compound, symmetry, case, experiment, method, remark, formation enthalpy [eV per atom]
AlB5N6, Amm2, -, -, MACE-MPA-0+D3(BJ) (machine-learned potential), -, -1.09
Zr2TaNbN4, P-6m2, -, -, PBE, -, -1.40
FeMo7, Im-3m, -, -, SevenNet-0 (machine-learned potential), -, 0.04
SeTe, C2, "C2 chemical order, 100% hetero-pairs", -, PET-MAD-S 1.6 (machine-learned potential), -, -0.02
Ge5Sn3, P-43m, -, -, r2SCAN, -, 0.04
CuRh, P-6m2, -, -, PBE, -, 0.09
In2Ga2AlSb5, R3m, -, -, PET-OMat-S (machine-learned potential), -, -0.11
HfN6Nb5, P-31m, -, -, PBEsol, doubtful: it includes the strain energy of another functional's geometry, -1.45
NbS3TeW, Pm, -, -, optB88-vdW, doubtful: it includes the strain energy of another functional's geometry, -0.86
Cs2Ge2Cl3Br3, Cm, -, -, r2SCAN+D3(BJ), doubtful: it includes the strain energy of another functional's geometry, -1.50
ReS2Se2Ti, P-6m2, -, -, PET-OMat-S (machine-learned potential), doubtful: it includes the strain energy of another functional's geometry, -0.60
Cl2LuO2Sc, P4mm, -, -, LDA, doubtful: it includes the strain energy of another functional's geometry, -3.25
AlSb (aluminium antimonide), Pa-3, -, AlSb (F-43m): formation enthalpy = -50.4 kJ/mol, PBE, -, -0.07
SnGe2Sb2Se6, R3m, -, -, rev-vdW-DF2, -, -0.27
GeSi5Sn2, Cm, -, -, SCAN, doubtful: it includes the strain energy of another functional's geometry, 0.15
HfTiMo2Si4, Pmm2, -, -, SevenNet-0 (machine-learned potential), doubtful: it relaxed to a cell whose proportions differ from the given one's by over 8%, -0.47
C5Ge9Si2, Pm, -, -, r2SCAN+rVV10, doubtful: it relaxed to a cell whose proportions differ from the given one's by over 8%, 0.66
Al4Co2MnNi, Cmmm, "Cmmm chemical order, 43% hetero-pairs", -, SevenNet-l3i5 (machine-learned potential), -, -0.58
AlGaN3Sc, P3m1, -, -, PBEsol, -, -1.17
NbSnReWS8, Pmm2, -, -, r2SCAN+rVV10, doubtful: it includes the strain energy of another functional's geometry, -0.63
AlIn, Cmmm, -, -, r2SCAN, doubtful: it includes the strain energy of another functional's geometry, 0.25
Hf3V2N5, Immm, -, -, PBEsol, -, -1.61
In2NP, Cm, -, -, PBEsol+D3, -, -0.05
Li2O6SbTa, P4/m, -, -, PBE, -, -2.04
Cu5PdSn2, Pmm2, -, -, PBE, -, -0.10
AuCl2I2Sb, P3m1, -, -, PBE+D3(BJ), -, -0.33
TiC (titanium(IV) carbide), P63/mmc, -, "TiC (Fm-3m): formation enthalpy = -186 kJ/mol (298 K, calorimetry)", PBEsol, -, -0.62
TlBiI4, Cmmm, -, -, PET-OMAD-S (machine-learned potential), -, -0.61
Eu4HgSnS6, P-3m1, -, -, r2SCAN, doubtful: it includes the strain energy of another functional's geometry, -1.71
6H-Ba3Cr2O9W, P63/mmc, -, -, PBE+U, -, -2.80
NiSi2Ta, I4/mmm, -, -, PET-OMat-S (machine-learned potential), -, -0.18
AgBi2Cu, Immm, -, -, PBE, -, 0.16